compound  symmetry  case  theory  remark  result  experiment
B2 CoAl  Pm-3m  (110) surface, 5.9 Å film  LDA  -  density of states within about 0.2 eV of the Fermi level 0.816 states/eV per atom  -
Y2ScAlO6  R-3, #148  -  PBEsol  -  energy of formation -3.49 eV per atom  -
Zr2S3Se  P3m1  As substituting for S (site 2 of 3), 1 in 12  PBE+D3(BJ)  doubtful  density of states within about 0.4 eV of the Fermi level 0.331 states/eV per atom  -
InAlO3  R3c  -  r2SCAN  -  mean electron mass 0.31 electron masses  -
ordered In0.75Al0.25Sb0.75P0.25  Pmm2, #25  -  WC  doubtful: it includes the strain energy of another functional's geometry  energy of mixing from In3AlP4 and In3AlSb4 in the Pmm2 structure 31.71 meV/atom  -
TiCuAl2  P4/mmm  (110) surface, 4.0 Å film  PET-MAD-S 1.6 (machine-learned potential)  -  surface energy 1.55 J/m²  -
BAlAsSb  Cm, #8  -  PBEsol  -  volume 20.6 Å³ per atom  -
MoSeTe  Pm  sheet, 1 layer  optB88-vdW  doubtful: it includes the strain energy of another functional's geometry  energy of formation -0.27 eV per atom  -
rutile chromium(IV) oxide  P4_2/mnm, #136  (001) slab, 4.4-Å-thick slab  PBE  -  surface energy 1.49 J/m²  -
CrTiHfN3  Imm2, #44  (010) slab, 8.6-Å-thick slab  r2SCAN  -  density of states within about 0.2 eV of the Fermi level 0.225 states/eV per atom; spin polarisation near the Fermi level -48.61 %; largest spin moment on one atom 3.394 μB  -
ferroelectric lithium metatantalate  R3c, #161  lithium-site lead, site fraction 1/8  SCAN  doubtful: it includes the strain energy of another functional's geometry  substitution energy 5.64 eV  -
Li2AgNbS4  P-42m, #111  -  PET-MAD-S 1.6+D3(BJ) (machine-learned potential)  -  energy of formation -1.09 eV per atom  -
GeTiO4  Cmmm, #65  (100) slab, 13.0-Å-thick slab  rigid-ion Morse (force field)  -  surface energy 1.84 J/m²  -
GaAl5P3As3  P1, #1  arsenic-site antimony (site 2 of 3), site fraction 1/6  PBE  -  computed widest gap near the Fermi level 1.120 eV; computed gap between filled and empty levels 1.120 eV  -
InAs (indium(III) arsenide)  -  (10-10)-oriented slab, ≈8 Å thick, As → N substitution at the outermost As sites  HSE06@PBE  -  ionization potential 5.13 eV  -
SiS2O6  P21/c  -  r2SCAN  -  mean distance from Si to its 6 nearest neighbours 1.778 Å  -
HfPtS4  C2/m, #12  2D form, 2-layer slab  rev-vdW-DF2  -  cleavage energy 0.28 J/m²  -
CrB-type calcium monosilicide  Cmcm, #63  (001) slab, 3.9-Å-thick slab  revPBE+D3(BJ)  doubtful: it includes the strain energy of another functional's geometry  surface energy 1.23 J/m²  -
SnGe  P63mc  -  r2SCAN  -  elastic constant C33 125.2 GPa; elastic constant C44 29.19 GPa; Poisson's ratio (Hill average) 0.231; longitudinal speed of sound in a polycrystal 4.310 km/s; transverse speed of sound in a polycrystal 2.548 km/s; elastic Debye temperature 274.4 K  -
AgCu  P4/nmm  (001) surface, 7.2 Å film  PBEsol  -  density of states within about 0.2 eV of the Fermi level 0.309 states/eV per atom  -
CuAg3Cl4  P-43m  Zn substituting for Cu, 1 in 4  PET-OMat-S+D3(BJ) (machine-learned potential)  -  substitution energy -0.48 eV  -
ordered In0.5Al0.5P0.5Sb0.5  R3m, #160  neutral antimony vacancy defect, 28-atom supercell, elemental reference states  PBE  -  defect formation energy -0.11 eV  -
scheelite-type YAsO4  I41/a  (001) surface, 11.1 Å film  LAK  -  ionization potential 7.76 eV  -
InGaSSe  R3m  sheet, 1 layer  r²SCAN+D3(BJ)  doubtful  hole mass (harmonic mean over directions) 3.643 m_e  -
RbYS2  R-3m  (11-20) surface, 6.1 Å film  PBEsol  -  surface energy 0.78 J/m²  -
Mo (molybdenum)  -  (001)-oriented slab, around 8 Å in thickness  r2SCAN  -  work function 3.86 eV  -
ScAlO3 (scandium orthoaluminate)  Cm, #8  -  MACE-MPA-0 (machine-learned potential)  -  bulk modulus 133 GPa  ScAlO3 (Pnma): bulk modulus 218 GPa (isothermal equation of state from diffraction to 5.2 GPa)
LiCdSn  P6_3/mmc, #194  -  PBEsol  -  density of states within about 0.2 eV of the Fermi level 0.380 states/eV per atom  -
CdCoF4  Cmmm, #65  (010) slab, 13.9-Å-thick slab  PBEsol  -  mean distance to the nearest neighbour 2.058 Å; distance between the film's outermost nuclei 13.10 Å; shortest distance between two atoms 1.978 Å  -
ordered RbCaAs0.5Sb0.5  P4mm, #99  rubidium-site barium (next to 4 As, 4 Ca, 4 Rb and 2 Sb), 25% Ba doping, +1.5% biaxial strain in the (001) plane  PBEsol  -  lattice constant a 5.292 Å; lattice constant c 8.019 Å; mean distance from the doped site to its 14 nearest neighbours 4.019 Å; change in volume per atom -0.381 %  -
SiC (carborundum)  P6_3/mmc, #194  (10-10) slab, 7.4-Å-thick slab  r²SCAN+rVV10  -  work function 6.25 eV  SiC (hexagonal (listed as wurtzite), P63mc): work function 4.4 eV
RuNiGe2  P21  -  MACE-MPA-0 (machine-learned potential)  -  bulk modulus 141 GPa  -